{"formula": "Sn8AuPt", "sg": "C222", "case": "+2.4% biaxial strain parallel to (010)", "xc": "DFT-PBE", "calculated band gap Eg [eV]": 0.00}
{"formula": "TiO2", "sg": "Fm-3m", "case": "lattice fixed to that of ZrO2", "xc": "DFT-HSE06", "calculated band gap Eg [eV]": 2.36, "experiment": "unstrained TiO2 (phase not stated): band gap = 3.2 eV"}
{"formula": "NbFeSr2O6", "sg": "P4/mmm", "case": "+1.5% biaxial strain parallel to (110)", "xc": "DFT-r2SCAN", "calculated band gap Eg [eV]": 0.00, "experiment": "unstrained NbFeSr2O6 (cubic double perovskite, Fm-3m): band gap = 2.06 eV"}
{"formula": "cubic TiSrO3", "sg": "Pm-3m", "xc": "DFT-PBE", "calculated band gap Eg [eV]": 1.90, "experiment": "band gap = 3.2 eV (bulk)"}
{"formula": "Ti2CaBaO6", "sg": "P4/mmm", "case": "lattice fixed to that of BaCaZr2O6", "xc": "HSE06+D3(BJ)", "calculated band gap Eg [eV]": 2.78}
{"formula": "TiBaO3", "sg": "Amm2", "case": "-4.5% biaxial strain parallel to (010)", "xc": "GW (G0W0@PBE)", "calculated band gap Eg [eV]": 3.87, "experiment": "unstrained TiBaO3 (perovskite): band gap = 3.4 eV (thermal gap (electron-hole ionisation enthalpy), extrapolated to 0 K)"}
{"formula": "SiGe15", "sg": "P3m1", "case": "+2% biaxial strain in the (0001) plane", "xc": "DFT-PBEsol", "calculated band gap Eg [eV]": 0.00}
{"formula": "Mn3LiKO6", "sg": "C2", "xc": "DFT-PBEsol", "remark": "doubtful: the gap is so narrow that the bands may be crossed or inverted", "calculated band gap Eg [eV]": 0.03}
{"formula": "ZnCdEuP2", "sg": "P3m1", "case": "+1.5% biaxial strain parallel to (11-20)", "xc": "PW91", "calculated band gap Eg [eV]": 0.00}
{"formula": "stannite GaZn2CuS4", "xc": "DFT (LDA)", "calculated band gap Eg [eV]": 1.21}
{"formula": "ordered SbTe0.5Se0.5", "sg": "P3m1", "xc": "HSE06@PBE", "remark": "doubtful: the step to a band edge, which was taken from another method's bands, may not hold here", "calculated band gap Eg [eV]": 0.16}
{"formula": "tetragonal SnK2Cl6", "sg": "P4/mnc", "xc": "DFT-PBE", "calculated band gap Eg [eV]": 2.69}
{"formula": "BiBaO2Cl", "sg": "Cmcm", "xc": "DFT-PBEsol", "calculated band gap Eg [eV]": 3.21, "experiment": "band gap = 3.71 eV (powder, UV-vis diffuse reflectance)"}
{"formula": "Cu2PtO2", "sg": "C2/c", "xc": "WC", "calculated band gap Eg [eV]": 0.00}
{"formula": "CdPbSeTe", "sg": "P3m1", "xc": "r²SCAN+rVV10", "calculated band gap Eg [eV]": 0.91}
{"formula": "W2Si3C5", "sg": "R3m", "case": "under uniaxial strain of +2% in the [0001] direction, other dimensions fixed", "xc": "DFT-PBEsol", "calculated band gap Eg [eV]": 0.00}